DFT results

Compound  Symmetry  Case  Functional  Remark  B0 [GPa]  measured
Mo2K3O7Cl  P6_3/mmc, #194  -  PET-OMat-S (machine-learned potential)  -  25  -
Cd2BaCTe  P3m1, #156  -  vdW-DF-C09  -  54  -
B20 CoSi  P213  -  PBE  -  220  bulk modulus 207 GPa
ZnCd2Se3  P3m1, #156  -  PBEsol  -  55  -
ZnHgSeTe  R3m, #160  -  LDA  -  56  -
GaInNAs  P3m1, #156  -  LDA  -  96  -
Au2O3  Fdd2, #43  -  PET-OMat-S (machine-learned potential)  -  80  -
Pb2ZrHfO6  P4/mmm  -  SevenNet-0 (machine-learned potential)  -  162  -
LaSbO4  Cmc2_1, #36  -  SevenNet-l3i5 (machine-learned potential)  -  126  -
Al4NiPt2Co  Pm, #6  -  MACE-MPA-0 (machine-learned potential)  -  166  -
SnZrBa2O6  P4/mmm, #123  -  SevenNet-l3i5 (machine-learned potential)  -  145  -
MoWO4  P-6m2, #187  -  rev-vdW-DF2  -  105  -
Ga2PAs  P-4m2, #115  lattice fixed to that of In2PAs  PET-OMAD-S+D3(BJ) (machine-learned potential)  -  24  -
Ni3Ti  Pm-3m, #221  lattice fixed to that of FeNi3  EAM (force field)  -  247  -
cubic BaZrO3  Pm-3m  -  BLYP  -  141  -
AlGa2As3  P3m1, #156  -  PBEsol  -  70  -
Pt  Fm-3m  -  PBE  -  256  bulk modulus 277 GPa (fcc)
Mn2SeTe  P-4m2  -  MACE-MPA-0 (machine-learned potential)  not the ground state  42  -
SiSn  P6_3mc, #186  -  GFN1-xTB (tight binding)  -  64  -
Pt2GeSi  Pmma, #51  -  PET-OMat-S (machine-learned potential)  -  156  -
Fe4CuCaO8  R3m, #160  -  PET-OMat-S (machine-learned potential)  -  134  -
TiZrMn2O6  R3, #146  -  SevenNet-l3i5 (machine-learned potential)  not the ground state  148  -
NiPtGeSi  Pmc2_1, #26  -  PET-OMat-S (machine-learned potential)  -  150  -
MoHf2N3  P-3m1, #164  -  PET-MAD-S 1.6 (machine-learned potential)  -  243  -